## hexagonal BiTeCl (P63mc, hexagonal), uniaxial strain ∥ [0001]: +1.5%, transverse dimensions constant
rVV10 results
remark: without LO-TO splitting
top zone-centre optical mode: 184 cm-1

## orthorhombic VTiGe2 (Pmm2, orthorhombic)
GGA-PBEsol results
calculated energy gap: 0.00 eV

## orthorhombic SnCd2MgO4 (Amm2, orthorhombic)
optB86b-vdW results
average electron effective mass: 0.35 mₑ

## tetrataenite (NiFe), +2% (001) biaxial strain
LDA (VWN) results
electronic DOS in a window of about ±0.2 eV centered on the Fermi energy: 0.704 states/eV per atom
mean magnitude of the group velocity on the Fermi surface: 4.180 10⁵ m/s
electron spin polarization in an energy window around E_F: -37.05 %
maximum spin magnetic moment on a single atom: 2.541 μB
experimental value: unstrained NiFe (alloy, Fm-3m): ordered moment = 2.6 μB (for Fe, neutron diffuse scattering)

## monoclinic ordered InGa0.5Al0.5O3 (Cm, monoclinic), +4.5% (001) biaxial strain
GGA-PBEsol results
average electron effective mass: 0.20 mₑ

## tetragonal Co4PtRuSi6 (I-42m, tetragonal)
GGA-PBEsol results
formation energy: -0.38 eV atom⁻¹

## orthorhombic ScSbO4 (Cmmm, orthorhombic), strained +5.4% in shear between [001] and [010]
DFT-LDA results
harmonic mean of the directional hole effective masses: 1.682 mₑ

## ScInN2 (P3m1), +2.4% biaxial strain in the (0001) plane
DFT-LDA results
calculated E_g^dir: 1.368 eV

## rhombohedral ordered Sn0.25Si0.75 (R3m, rhombohedral)
GGA-PBEsol results
cell volume per atom: 23.3 Å3/atom

## Ga3AlAs4 (Amm2), at 2 GPa
GGA-PBE results
harmonic mean of the directional hole effective masses: 0.103 mₑ

## hexagonal RuMo (P-6m2, hexagonal), at 7.5 GPa
GGA-PBEsol results
electronic DOS in a window of about ±0.2 eV centered on the Fermi energy: 0.869 states/eV per atom
mean magnitude of the group velocity on the Fermi surface: 5.253 10⁵ m/s

## cubic ZrSnPb2O6 (Fm-3m, cubic)
mBJ results
harmonic mean of the directional hole effective masses: 0.660 mₑ